Computed values

Ni3O4 spinel by PBEsol (remark: doubtful) → mean atomic volume 9 A^3/atom
marcasite-type RuSb2, (001)-plane biaxial strain: +1.2% by SCAN (remark: doubtful: the gap is so narrow that the bands may be crossed or inverted) → calculated band gap 0.1 eV [expt.: unstrained RuSb2 (marcasite, Pnnm): band gap = 0.29 eV (single crystal, electrical resistivity)]
orthorhombic ordered GaP0.4As0.6 [No. 44] by r²SCAN+D3(BJ) → hole conductivity effective mass (directional harmonic mean) 0.200 m0
tetragonal B2Te5 [No. 87] by r²SCAN+rVV10 → mean atomic volume 27 A^3/atom
Hf2MnGa2Si [Pbcm] by PBE → unit cell dimension a 9.449 Å, cell length b 7.858 Å, cell length c 5.521 Å
B2 TiRu, uniaxial [110] strain of +2.4% by PBE → density of states N(E) averaged over approximately EF ± 0.2 eV 0.258 states/eV per atom, mean Fermi velocity ⟨vF⟩ 6.944 10⁵ m/s, strain energy 6.012 meV atom⁻¹, uniaxial stress (tension positive) 5.823 GPa
marcasite-type RuAs2 [No. 58] by r2SCAN → softest optical mode frequency at q = 0 (negative if unstable) 134.4 cm^-1
hcp Re, (0001)-plane biaxial strain: +0.75% by EAM (force field) (remark: without LO-TO splitting) → top zone-centre optical mode 249 cm^-1
monoclinic BiSb3Se4Te2 [No. 6], (001)-plane biaxial strain: +3% by PBE+D3 (remark: doubtful: the gap is so narrow that the bands may be inverted) → hole conductivity effective mass (directional harmonic mean) 0.127 m0
trigonal YScInN3 [No. 156] by PBEsol → total (electronic + ionic) dielectric constant 45
LaOBiS2, sheet, biaxial in-plane strain ε = +3% by HSE06@PBE → calculated direct band gap 1.413 eV
hexagonal ZrCo6Ge3Si3 [No. 187], at a pressure of 6 GPa by r2SCAN → unit cell dimension a 4.890 Å, cell length c 7.554 Å, mass density 7.930 g/cc, mean distance to the closest neighbouring atom 2.360 Å
CGeSi4 [Imm2], +3% uniaxial strain along [100] by PBEsol → maximum distance from Ge to its first-shell neighbors 2.334 Å, average transverse strain -0.816 %
cubic PtSn [No. 221] by PBEsol → mass density 14.16 g/cc, mean distance to the closest neighbouring atom 2.880 Å, unit cell dimension a 3.326 Å, ⟨dNN⟩ (Pt site, 8-fold coordination) 2.880 Å [expt.: PtSn (niggliite, nickeline group, P63/mmc): density = 13.18 g/cm³]
wurtzite AlSb [No. 186] by AM05 → B0 53 GPa [expt.: AlSb (F-43m): bulk modulus = 58.1 GPa]
tetragonal NaPb5 [No. 113] by r2SCAN → mass density 8.753 g/cc, mean distance to the closest neighbouring atom 3.088 Å, unit cell dimension a 6.623 Å, cell length c 9.160 Å, avg. 1NN shell distance (Pb site) 3.241 Å
trigonal B3SbN2As2 [No. 156] by PBEsol → mean atomic volume 13 A^3/atom
trigonal IrRh2 [No. 164], (0001)-plane biaxial strain: -2.4% by PW91 → density of states N(E) averaged over approximately EF ± 0.2 eV 1.163 states/eV per atom
layered perovskite Sr2RuO4 by LDA → calculated band gap 0.0 eV
cubic TaRu2Ag [No. 225], at a pressure of 10 GPa by PBE → mean atomic volume 15 A^3/atom
rhombohedral AgGaSn2O6 [No. 146] by PBEsol → mean atomic volume 12 A^3/atom
orthorhombic Fe2CoPd [No. 65] by PBE → mean atomic volume 13 A^3/atom
cubic BAs by GW (G0W0@PBE) → calculated direct band gap 4.123 eV [expt.: smallest direct gap = 4.12 eV (298 K, ellipsometry)]
trigonal ordered Sc0.5In0.5N [No. 164] by PBEsol (remark: doubtful) → average ε∞ 10.14